- MgPb₂Te₄Zn (I4̄): TASK average electron effective mass 0.47 m_e
- CuIn₂KSe₄ (I4̄2m): GGA-PBEsol average volume per atom 29.0 Å³ per atom
- As₂MgO₆ (P3̄1m): MACE-MPA-0 (machine-learned potential) (remark: without LO-TO splitting) highest-frequency Γ mode without LO–TO splitting 694 1/cm
- ordered Al₀.₅Ga₀.₅Ni₃ (P4/mmm): MACE-MPA-0 (machine-learned potential) ΔE_f -0.36 eV/atom
- Mn2CoNi3 (Cmmm): GGA-PBEsol density of states N(E) averaged over approximately E_F ± 0.2 eV 1.202 states/eV per atom, spin polarisation near the Fermi level 35.24 %, highest spin moment of any atom 2.732 Bohr magnetons
- LaTaN2O (Fmmm), -1.5% biaxial strain in the (001) plane: PET-MAD-S 1.6+D3(BJ) (machine-learned potential) elastic strain energy 7.116 meV per atom, avg. in-plane stress (+ = tension) -6.056 GPa
- HfV2SnS8 (P2/m), on the lattice of TiV2SnS8: rVV10 bulk modulus K 51 GPa
- Ag₂I₄Zn (Aem2): GFN1-xTB (tight binding) Debye characteristic temperature from elastic data 116.3 K
- Ca₂Cu₃Ge₂P₂Pd (C2), +0.8% (001) biaxial strain: SevenNet-0 (machine-learned potential) elastic strain energy 0.493 meV per atom, avg. in-plane stress (+ = tension) 0.586 GPa
- Br₂Cl₄Hf₃ (P3m1), -1.5% (0001) biaxial strain: PET-OMat-S+D3(BJ) (machine-learned potential) average volume per atom 21.6 Å³ per atom
- As₂PdU (P4/nmm): PBEsol+U+SOC computed band gap 0.00 eV
- Ga₂IrMn₂Ni₃ (P4̄m2): SevenNet-l3i5 (machine-learned potential) frequency of the lowest Γ-point optical mode (negative values denote imaginary frequencies) 100.8 1/cm
- Au₂Br₄KRb₅ (C2/m): r²SCAN bulk modulus K 13 GPa
- S2As2O9 (P21/c), at 0.5 GPa: r2SCAN+D3(BJ) average volume per atom 13.4 Å³ per atom; vs experiment: S2As2O9 (P21/c) at ambient pressure: volume 14.13 Å³/atom (diffraction)
- AlLiO₂ (Aem2): HSE total energy with respect to the I4̄2d-ordered phase 94.33 meV per atom
- IrO₃ (R3̄c), -1% (112̄0) biaxial strain: r²SCAN unit cell dimension a 4.795 Å, lattice parameter c 12.66 Å, calculated density 9.429 g/cm3, mean nearest-neighbor separation 1.911 Å, minimum distance from O to its nearest neighbors 1.909 Å, maximum first-shell bond length around oxygen 1.916 Å